First-principles data

We ran PET-MAD-S 1.6 (machine-learned potential) on KInBr2 in P-3m1 and found that its volume per atom is 36.3 Å³ per atom.
We ran PBEsol on cubic perovskite PbSnO3 in Pm-3m (started as Pmmm) and found that its volume per atom is 13.5 Å³ per atom. In the lab, PbSnO3 (Fd-3m) shows a volume of 15.39 Å³/atom (diffraction).
When TaW3S8 (tantalum tungsten sulfide) in Pmm2 (-1% biaxial strain in the (010) plane) is calculated with rev-vdW-DF2, the volume per atom is 17.9 Å³ per atom.
We ran rev-vdW-DF2 on ordered W0.25Mo0.75Te2 in Pmm2 and found that its volume per atom is 25.4 Å³ per atom.
We ran PBE on B6P in R-3m (at 3 GPa) and found that its volume per atom is 8.6 Å³ per atom.
We ran r²SCAN on ordered Ge0.5Si0.5O2 in Fmmm (at 8 GPa) and found that its volume per atom is 18.1 Å³ per atom.
We ran RPBE on Sc3LaB in Pm-3m and found that its volume per atom is 23.9 Å³ per atom.
We ran PBEsol on high-temperature clinoenstatite (MgSiO3) in C2/c (-2% uniaxial strain along [010]) and found that its volume per atom is 10.7 Å³ per atom. Experiment gives unstrained MgSiO3 (Pbca) a volume of 10.40 Å³/atom (diffraction).
When ZrN in P63/mmc is calculated with PET-MAD-S 1.6 (machine-learned potential), the volume per atom is 12.0 Å³ per atom. Measurements on ZrN (Fm-3m) find a volume of 11.99 Å³/atom (diffraction).
When Pb2HgSe3 (lead mercury selenide) in Immm is calculated with LDA, the volume per atom is 25.4 Å³ per atom.
When α-quartz SiO2 is calculated with SevenNet-l3i5 (machine-learned potential), the volume per atom is 13.4 Å³ per atom. When it is measured, the volume is 12.55 Å³/atom (diffraction).
When CsMnP in P4/nmm (no spin) is calculated with PBEsol, the volume per atom is 30.0 Å³ per atom. As measured, CsMnP (P4/nmm) has a volume of 26.67 Å³/atom (diffraction).